Calculated properties

Q: What does PET-OMat-S (machine-learned potential) give for HfNbN2 (P4/mmm) (+1% uniaxial strain along [100])?
A: The V/N is 11.4 A^3/atom.

Task: estimate the LAK result for Sn2GeSi (P-4m2) (+0.5% uniaxial strain along [110]).
Answer: V/N 29.5 A^3/atom

Task: estimate the LAK result for ScPb2TaO6 (P4/mmm, no. 123) (remark: doubtful).
Answer: effective mass of electrons 0.49 mₑ

Q: What does PET-OMat-S (machine-learned potential) give for palladosilicide (palladium silicide) (at p = 5 GPa)?
A: The V/N is 14.0 A^3/atom.
In the lab, Pd2Si (P-62m) at ambient pressure shows a volume of 13.94 Å³/atom (diffraction).

Task: estimate the DFT (PBE) result for MnZrO3 (R3c, no. 161) (-1% equibiaxial strain in (0001)).
Answer: V/N 12.2 A^3/atom

Task: estimate the DFT (PBEsol) result for Sc2AgCuCl8 (P-4) (+1.5% biaxial strain in the (110) plane).
Answer: strain energy 0.275 meV atom⁻¹ and average in-plane stress (σxx + σyy)/2 (tensile > 0) 0.183 GPa

Q: What does DFT (r2SCAN) give for a nanosheet of ordered TaSe1.5S0.5?
A: The mean density of states in a window of roughly ±0.2 eV centred on EF is 0.643 states/eV per atom.

Q: What does PET-OMAD-S (machine-learned potential) give for CuAl3 (P4/mmm, no. 123)?
A: The V/N is 14.6 A^3/atom.